Crystal	Symmetry	Case	Functional	Remark	Formation energy per atom [eV/atom]	experimental value
tetragonal RbAgF3	I4/mcm	-	PBEsol	-	-1.85	-
tetragonal SrRu2As2	I4/mmm	-	r2SCAN	doubtful: it includes the strain energy of another functional's geometry	-0.77	-
rhombohedral Y2ScAlO6	R-3	-	PBEsol	doubtful: it includes the strain energy of another functional's geometry	-3.46	-
tetragonal Mg2ZnAs2P4	P-42m	-	PET-MAD-S 1.6 (machine-learned potential)	-	-0.06	-
BiSbSTe2	R3m	sheet, 1 layer	r2SCAN+D3(BJ)	doubtful: it includes the strain energy of another functional's geometry	-0.22	-
orthorhombic BaZrGe2	Pmn21	-	LDA	-	-0.63	-
monoclinic LaBr2Cl	Pm	-	r2SCAN+D3(BJ)-ATM	-	-2.63	-
cubic barium difluoride	Fm-3m	-	PBE	-	-3.86	formation enthalpy -1207.1 kJ/mol, or -4.1703 eV/atom (298 K)
antifluorite rubidium sulphide	-	-	r2SCAN+D3(BJ)	doubtful: it includes the strain energy of another functional's geometry	-1.29	formation enthalpy -83.2 kcal/mol (298 K)
hexagonal chromium monophosphide	P63/mmc	-	PBEsol	doubtful: it includes the strain energy of another functional's geometry	-0.60	CrP (Pnma): formation enthalpy -124 kJ/mol (give or take 0.044, at 298 K, by chemical transport)
monoclinic ScGaInN3	Pm	-	PET-OMat-S (machine-learned potential)	-	-0.52	-
ScTaO4	Pc	-	revPBE	doubtful: it includes the strain energy of another functional's geometry	-2.98	-